Compound; Space group; Case; experiment; Method; Remark; Result
YRhTe; F4̄3m, No. 216; -; -; hybrid DFT (HSE06); -; computed least direct gap 0.89 eV
ZrV₆P₄; P6̄m2, No. 187; -; -; derived from r2SCAN and from the RPA on formation and cohesion (on r2SCAN's orbitals); -; excess of the RPA's formation energy over the functional's 0.076 eV per atom
Ag₂Al₂Te₃S (1 1 0) surface; C2, No. 5; -; -; r2SCAN+rVV10; -; surface energy 0.45 J/m²
YTi2O5; Pmn21; gap: HSE06, wavelength: 589, thickness: 500; -; r2SCAN+U with independent particles and HSE06's gap; -; "spread of the onset of absorption between polarisations 0.02 eV; absorption coefficient at 589 nm 34.95 per μm; limiting solar efficiency of a film 500 nm thick 16.0 %; electronic permittivity by independent particles 4.48"
CuCd₂InSe₄; I4̄2m, No. 121; -; CuCd2InSe4 (alloy, F-43m): band gap = 1.05 eV; hybrid DFT (HSE06); -; computed least direct gap 1.01 eV
CeHfNi₂; Amm2, No. 38; -; -; the RPA on the bulk modulus (on r2SCAN's orbitals); -; bulk modulus by the RPA 118.4 GPa
LiMo₂O₄; Imma, No. 74; -; -; r2SCAN+U+rVV10; -; "largest atomic moment 1.66 μB; magnetisation 0.00 T; lead of parallel spins over the best other order -116 meV per magnetic atom"
LiY₂GaO (1 0 1) surface; P4/mmm, No. 123; -; -; DFT (r2SCAN); -; work function 2.58 eV
Mo₃B₂; P4/mbm, No. 127; j: 0.27, double counting: fixed, bands: r2scan, kelvin: 600; -; r2SCAN+DMFT at 600 K with J = 0.27 eV and a fixed double counting; -; magnetic ions' share of the states at the poorer edge of the gap by DMFT, taken as 0 if there is no gap or a wide band sets it 0.00 %
monoclinic NaNiO₂; -; -; -; the RPA on the spins' coupling (on r2SCAN+U's orbitals); -; lead of parallel spins by the RPA -6 meV per magnetic atom
Ti₃IrO; Cmcm, No. 63; -; -; r2SCAN+DMFT at 600 K with a fixed double counting; -; magnetic ions' share of the states at the poorer edge of the gap by DMFT, taken as 0 if there is no gap or a wide band sets it 0.00 %
ZrTiAl; P63/mmc; -; -; DFT (r2SCAN); -; "shear modulus 69 GPa; Young's modulus 172 GPa"
EuPtGa; Pnma; -; -; DFT (r2SCAN); -; "largest atomic moment 6.71 μB; magnetisation 0.00 T; size of the spin polarisation at Fermi level 0.00 %; lead of parallel spins over the best other order -5 meV per magnetic atom"
CsFeF₃; C2/c, No. 15; -; -; r2SCAN+U; -; bulk modulus 57 GPa
In₂Te₂S (1 3 0) surface; Imm2, No. 44; -; -; r2SCAN+rVV10; -; ionization potential 5.94 eV
calcite-type ScBO₃; -; -; -; r2SCAN+rVV10; -; "shear modulus 86.9 GPa; Young's modulus 225 GPa"
Zn5SeS4; P3m1; -; -; r2SCAN+rVV10; -; energy of formation -0.93 eV per atom
LuVO₃ perovskite; -; -; -; the RPA on the spins' coupling (on r2SCAN+U's orbitals); too small to rank the orders; lead of parallel spins by the RPA 0.0 meV per magnetic atom
Li₂Ca₄Si₄O₁₃; P1̄, No. 2; -; -; DFT (r2SCAN); -; "shear modulus 32 GPa; Young's modulus 81 GPa"
BaLaAgS₃; Pnma, No. 62; -; -; r2SCAN+rVV10; -; "density 5.12 g/cm³; energy above competing phases -20 meV/atom; cohesive energy 5.08 eV/atom"
Cd₅Te₄S; R3m, No. 160; -; -; a photovoltaic cell's simulation (drift-diffusion, with HSE06's gap and AMSET on r2SCAN's bands); -; "cell efficiency under the laser at 450 nm 15.6 %; fill factor under the laser at 450 nm 76 %; short-circuit current per watt under the laser at 450 nm 350 mA/W; open-circuit voltage under the laser at 450 nm 0.59 V"
Ti₆Ga₂N; P3̄m1, No. 164; -; -; DFT (r2SCAN); -; "largest atomic moment 0.22 μB; magnetisation 0.00 T; size of the spin polarisation at Fermi level 0.00 %; lead of parallel spins over the best other order -4 meV per magnetic atom"
Gd2BiO2; I4/mmm; -; -; DFT (r2SCAN); -; energy of formation -2.87 eV per atom
Sc₂Mg₂Ni; I4/mmm, No. 139; -; -; DFT (r2SCAN); -; volume 20.0 Å³ per atom